Computed values

ZnSnBr6 [R-3] was studied in DFT-PBEsol (remark: without LO-TO splitting), where its highest zone-center phonon frequency equals 193 cm⁻¹.

Within PET-OMat-S (machine-learned potential), V<sub>7</sub>Ge [Pm-3] (remark: without LO-TO splitting) is found to have a highest zone-center phonon frequency of 300 cm⁻¹.

Within rVV10, AlTe [R-3m] (remark: without LO-TO splitting) is found to have a highest zone-center phonon frequency of 423 cm⁻¹.

K<sub>2</sub>NaCsI<sub>4</sub> [P2/m] was studied in DFT-r2SCAN (remark: without LO-TO splitting), where its highest zone-center phonon frequency equals 129 cm⁻¹.

Within DFT-PBEsol, C15 TiCo2 [Fd-3m] (+1% biaxial strain in the (110) plane) (remark: without LO-TO splitting) is found to have a highest zone-center phonon frequency of 383 cm⁻¹.

Within PET-MAD-S 1.6 (machine-learned potential), AlGa<sub>3</sub>BSb<sub>5</sub> [Imm2] (remark: without LO-TO splitting) is found to have a highest zone-center phonon frequency of 495 cm⁻¹.

Ru<sub>2</sub>MoTi<sub>3</sub> [P4/mmm] (at the lattice parameters of Zr<sub>3</sub>MoRu<sub>2</sub>) was studied in DFT-r2SCAN (remark: without LO-TO splitting), where its highest zone-center phonon frequency equals 281 cm⁻¹.

Rb2TiCl4Br2 [I4/mmm] was studied in DFT-HSE06 (remark: without LO-TO splitting), where its highest zone-center phonon frequency equals 338 cm⁻¹.

Measurements on Pb0.5Sn0.5Te (alloy, cubic rocksalt, Fm-3m) find a highest zone-centre phonon of 29.04 cm⁻¹ (5 K, inelastic neutron scattering). Within DFT-r2SCAN, PbSnTe<sub>2</sub> [R-3m] (remark: without LO-TO splitting) is found to have a highest zone-center phonon frequency of 109 cm⁻¹.

Within DFT-r2SCAN, CsH<sub>2</sub>P [Cm] (remark: without LO-TO splitting) is found to have a highest zone-center phonon frequency of 2281 cm⁻¹.

Al<sub>2</sub>Ru<sub>3</sub>W [P4/mmm] (-2% (100) biaxial strain) was studied in DFT-PBEsol (remark: without LO-TO splitting), where its highest zone-center phonon frequency equals 380 cm⁻¹.

Within DFT-PBEsol, Al<sub>4</sub>CdAs<sub>4</sub>S [R3m] (remark: without LO-TO splitting) is found to have a highest zone-center phonon frequency of 446 cm⁻¹.

Within DFT-r2SCAN, Au<sub>2</sub>AsPO<sub>8</sub> [C2] (+3.6% [010] uniaxial strain) (remark: without LO-TO splitting) is found to have a highest zone-center phonon frequency of 1034 cm⁻¹.

Within rVV10, GeGaSbSe [P3m1] (remark: without LO-TO splitting) is found to have a highest zone-center phonon frequency of 265 cm⁻¹.

Sn<sub>3</sub>Ag<sub>2</sub>Ba [P6/mmm] was studied in BLYP (remark: without LO-TO splitting), where its highest zone-center phonon frequency equals 138 cm⁻¹.

InAlN2 [P3m1] was studied in DFT-r2SCAN (remark: without LO-TO splitting), where its highest zone-center phonon frequency equals 726 cm⁻¹.